GeSiO<sub>4</sub> [No. 82], -3% isotropic strain within the (001) plane by optB88-vdW (remark: doubtful: it includes the strain energy of another functional's geometry) -> energy relative to the unstrained cell 0.913 meV/atom
Ti<sub>3</sub>ZrO<sub>8</sub> [No. 12], +2% isotropic strain within the (001) plane by DFT-LDA -> lattice constant a 9.375 Å, lattice constant b 6.132 Å, lattice constant c 4.511 Å, density 4.646 g/cm³, mean distance to the nearest neighbour 1.960 Å, shortest distance from Zr to its first shell of neighbours 2.062 Å
1T-PdTe<sub>2</sub>, +3.6% (0001) biaxial strain, out-of-plane dimension fixed by DFT (PBE) (remark: without LO-TO splitting) -> highest zone-center phonon 160 cm-1
Sn<sub>5</sub>MgO<sub>6</sub> [No. 99], -1.5% isotropic strain within the (001) plane by rev-vdW-DF2 -> calculated smallest direct gap 1.489 eV
Sn<sub>4</sub>Ge<sub>7</sub>Si [No. 156] by DFT (PBE) -> density of states within about 0.4 eV of the Fermi level 0.129 states/eV per atom
Cu2AlGaO4 [P-3m1], -3% biaxial strain in the (0001) plane by hybrid DFT (HSE06) -> calculated band gap 2.79 eV [expt.: unstrained CuAl0.5Ga0.5O2 (alloy, R-3m): band gap = 2.84 eV (optical absorption)]
K<sub>2</sub>SbNbO<sub>6</sub> [No. 225] by DFT (PBE) (remark: doubtful) -> hole mass (harmonic mean over directions) 1.488 m_e
WTaHf [No. 74] by DFT (PBE) -> calculated band gap 0.00 eV
rock-salt PbTe by rev-vdW-DF2 -> calculated band gap 0.76 eV [expt.: band gap = 0.32 eV (rock salt, 300 K, earlier experiment)]
Ge<sub>2</sub>PBr, two-dimensional crystal, both in-plane lattice constants changed by -1% by DFT (r2SCAN) (remark: doubtful) -> electron effective mass 0.38 m_e
Zr<sub>3</sub>HfO<sub>8</sub> [No. 1] by SevenNet-l3i5 (machine-learned potential) -> formation energy -3.40 eV/atom
Sn<sub>3</sub>Zr<sub>3</sub>N<sub>8</sub> [No. 44] by DFT (r2SCAN) -> hole mass (harmonic mean over directions) 0.744 m_e